Computed values

With DFT (PBE), we obtain for trigonal ordered Mg2Ge0.5Si0.5O4 (space group P3m1, no. 156) a theoretical electronic band gap of 3.76 eV.
With PBEsol+U, we obtain for CrVO4 (space group P-421m) a theoretical electronic band gap of 0.48 eV. Experiment gives CrVO4 (Cmcm) an optical gap of 2.62 eV (from a Tauc plot for direct transitions, at room temperature, by optical absorption, on a pressed polycrystalline pellet).